Calculated properties

DFT-LDA predicts that BaCaZnN2 (Cmcm) has a me* of 0.91 m_e. GGA-PBE gives a neutral In vacancy in In4Sb3As (P-43m) (32-atom cell, from the pure elements) a formation enthalpy of 2.48 eV. vdW-DF-cx gives a neutral Li vacancy in orthorhombic Au1 Li1 O1 (Cmme) (calculated in a cell of 24 atoms) a computed width of the largest electronic gap close to EF of 1.420 eV and a computed gap between the highest occupied and lowest unoccupied levels of 0.000 eV. PET-MAD-S 1.6 (machine-learned potential) gives CsNbF6 (R-3) an atomic volume of 18.2 Å3/atom. In experiments on CsNbF6 (R-3), the volume is 18.22 Å³/atom (diffraction). GGA-PBEsol predicts that orthorhombic Cd4 Mg1 S1 Se4 (Imm2) has a me* of 0.09 m_e. PET-OMat-S (machine-learned potential) gives tetragonal Al4 Pd1 Zn1 (I422) an atomic volume of 16.3 Å3/atom. GGA-PBEsol predicts that a neutral In vacancy in InAs (indium arsenide) (32-atom cell, In-rich growth conditions) has a formation enthalpy of 3.37 eV. GGA-PBE predicts that a (110) slab of zinc-blende mercury telluride (film thickness 9.2 Å) (remark: doubtful: it includes the strain energy of another functional's geometry) has a surface energy of 0.09 J/m2.